Calculated properties

formula  space group  system  observed  functional  result
Ti4Se5  P-1, #2  spin-paired calculation  -  r²SCAN  mass density 5.65 g/cc; cohesive energy of the solid 4.69 eV atom⁻¹; density of states at the Fermi energy 0.658 per eV per atom
NaBa2NpO6  Fm-3m, #225  -  -  DD-r2SCANH with spin-orbit coupling  bandgap difference (lowest direct − fundamental, DD-r2SCANH) 0.00 eV
half-Heusler HfRhAs  F-43m, #216  -  -  PBE  total magnetic moment per atom 0.00 μB per atom
Li2NiAlO4  P2/c  double counting: following, kelvin: 600  -  PBEsol+DMFT at 600 K  magnetic-ion share of the DOS at whichever edge of that gap has the smaller share 44 %
KAgTe  P4/nmm, #129  -  -  r2SCAN+rVV10  formation energy from the elements -0.73 eV atom⁻¹
Na3NbSe4  P-421c, #114  -  -  PBE  atomic volume 26.8 Å^3/atom
LiNi3O6  R3, #146  -  -  r2SCAN+U  atomic volume 8.7 Å^3/atom
Sr2Pb3F10  R-3m, #166  -  -  HSE06  theoretical band gap 5.97 eV
Sr2FeWO6 (strontium iron tungstate)  P21/c, #14  pH: 7  -  a Pourbaix diagram (r2SCAN+U, with tabulated energies of ions and oxides)  energy above the Pourbaix hull at pH = 7 and E = 1.23 V 0.26 eV atom⁻¹; mole fraction of constituent elements other than O and H leached or evolved as gas at 1.23 V, pH 7 75 %; Pilling–Bedworth ratio for the O-containing solids formed at pH 7 and 1.23 V 0.2
WSb2O6  P-1, #2  -  WSb2O6 (P-1): band gap 2.42 eV (nanostructure, UV-vis absorption edge of a suspension)  r2SCANh  theoretical band gap 2.49 eV
Ag2NiCl4  Cmmm, #65  -  -  PBE  mass density 4.17 g/cc; ΔE vs. competing phases 31 meV atom⁻¹; cohesive energy of the solid 2.75 eV atom⁻¹
Mg2TaO3(BO3)  Cmcm, #63  -  -  r²SCAN  theoretical band gap 3.72 eV
Rb2NaScBr6  Fm-3m, #225  -  -  r2SCAN+rVV10  total magnetic moment per atom 0.00 μB per atom
NaVO3 (sodium metavanadate)  I41, #80  -  NaVO3 (Cc): volume 13.74 Å³/atom (diffraction)  r2SCAN+U  atomic volume 12.7 Å^3/atom
ordered K0.5Na0.5Br  R-3m, #166  -  -  PBE  formation energy from the elements -1.66 eV atom⁻¹
MnAuZn  I4mm, #107  -  -  r²SCAN  atomic volume 15.7 Å^3/atom